DFT results

Within DFT-PBEsol, B2 ruthenium aluminide [#221] (+1.2% [110] uniaxial strain) is found to have a V/N of 13.4 Å3/atom. In experiments on unstrained RuAl (Pm-3m), the volume is 13.39 Å³/atom (diffraction).